| Compound | Symmetry | System | expt. | Method | Result |
|---|---|---|---|---|---|
| monoclinic NaAlMo2O8 | C2/c | - | volume = 14.07 Å³/atom (diffraction) | DFT (r2SCAN) | mean atomic volume 14.0 Å3/atom |
| cubic Hg3Te2I2 | I213 | - | Hg3Te2I2 (C2/c): volume = 34.77 Å³/atom (diffraction) | r2SCAN+D4 | mean atomic volume 36.3 Å3/atom |
| tetragonal NiPd2Zn | I4/mmm | - | - | DFT (r2SCAN) | magnetic moment per atom 0.27 μB per atom |
| tetragonal LiCr2F6 | P42nm | - | - | r2SCAN+U | largest altermagnetic splitting between spin-up and spin-down bands 0.05 eV; average altermagnetic spin splitting 0.017 eV; energy of the lowest non-altermagnetic order relative to the lowest altermagnetic order 1.1 meV per magnetic atom |
| BeB2 | P63mc | - | BeB2 (phase not stated): formation enthalpy = -15.5 kcal/mol (298 K) | DFT (r2SCAN) | enthalpy of formation 0.14 eV per atom |
| monoclinic LiAg8Ti4Cl24 | C2/m | - | - | r2SCAN+U+rVV10 | mean atomic volume 23.3 Å3/atom |
| Si2H5Cl2 | P1 | - | - | r2SCAN+D4 | enthalpy of formation -0.31 eV per atom |
| BaPaOF5 | C2 | - | - | DFT (r2SCAN) | volumetric mass density 6.76 g/cc; energy of cohesion 6.03 eV per atom |
| trigonal Mg2ZrBr6 | P3m1 | - | - | hybrid DFT (HSE06) | computed energy gap 1.59 eV |
| hexagonal Hf2HgSe | P63/mmc | - | - | DFT (r2SCAN) | bulk modulus 118 GPa |
| CdGeP2 chalcopyrite | - | - | volume = 22.15 Å³/atom (diffraction) | r2SCAN+rVV10 | mean atomic volume 22.2 Å3/atom |
| Cs4Cd2Br3Cl5 | Pm | - | - | DFT (r2SCAN) | volumetric mass density 3.57 g/cc; E_hull (compound itself excluded from the hull) 36 meV atom⁻¹; energy of cohesion 2.91 eV per atom |
| TiVC2 | I41/amd | compare: mixture | - | DFT (LDA) | DFT-LDA atomic volume 9.06 Å3/atom; energy of formation ΔE_f (DFT-LDA) -0.741 eV per atom |
| rhombohedral Ba2Fe6O11 | R3 | - | Ba2Fe6O11 (Pnnm): volume = 13.97 Å³/atom (diffraction) | r2SCAN+U | mean atomic volume 14.3 Å3/atom |
| rhombohedral LiLaTi2O6 | R32 | - | - | hybrid DFT (HSE06) | computed E_g^dir 3.81 eV |
| Lu3Pt | Pm-3m | - | - | DFT (PBE) | enthalpy of formation -0.41 eV per atom |